When Au2SnSTe2 (space group P3m1, No. 156) (in the unit cell of In2SnSTe2) is calculated with PET-MAD-S 1.6 (machine-learned potential) (remark: doubtful: a control may not isolate what it is meant to, or may not be quite as described; without LO-TO splitting), the top zone-centre optical mode is 193 cm^-1. When Pb2SiS4 (space group P21/m) is calculated with HSE06 (remark: without LO-TO splitting), the top zone-centre optical mode is 550 cm^-1. We ran EAM (force field) on Ta2MoNi (space group P4/mmm, No. 123) (remark: without LO-TO splitting) and found that its top zone-centre optical mode is 214 cm^-1. When CsInW2O8 (space group P-3m1, No. 164) is calculated with PBEsol (remark: without LO-TO splitting), the top zone-centre optical mode is 999 cm^-1. Measurements on unstrained GeO2 (rutile-type, P42/mnm) find a highest zone-centre phonon of 873 cm⁻¹ (300 K, micro-Raman spectroscopy). When rutile germanium dioxide (applied [001]–[100] shear of +3%) is calculated with r²SCAN (remark: without LO-TO splitting), the top zone-centre optical mode is 854 cm^-1. We ran HSE06 on tantalum nitride (space group P-62m, No. 189) (remark: without LO-TO splitting) and found that its top zone-centre optical mode is 713 cm^-1. When AgCuGa2S2Te2 (space group C2, No. 5) (in the unit cell of AgCuIn2S2Te2) is calculated with r²SCAN (remark: without LO-TO splitting), the top zone-centre optical mode is 259 cm^-1. When Ti2PtNiGe2 (space group R3m, No. 160) is calculated with SevenNet-l3i5 (machine-learned potential) (remark: without LO-TO splitting), the top zone-centre optical mode is 318 cm^-1. Experimentally, Li2O (Fm-3m) has a highest zone-centre phonon of 520 cm⁻¹ (antifluorite, powder, Raman spectroscopy). When lithium oxide (space group Fm-3m, No. 225) is calculated with r²SCAN (remark: without LO-TO splitting), the top zone-centre optical mode is 546 cm^-1. We ran PET-MAD-S 1.6 (machine-learned potential) on K5CuO2Te (space group P4/mmm, No. 123) (remark: without LO-TO splitting) and found that its top zone-centre optical mode is 630 cm^-1. We ran HSE06 on Mo2Ru4AgAl (space group R-3m) (-3.6% uniaxial strain along [0001]) (remark: without LO-TO splitting) and found that its top zone-centre optical mode is 415 cm^-1. When CsNaLi2Se2 (space group P4mm) is calculated with PBEsol (remark: without LO-TO splitting), the top zone-centre optical mode is 403 cm^-1.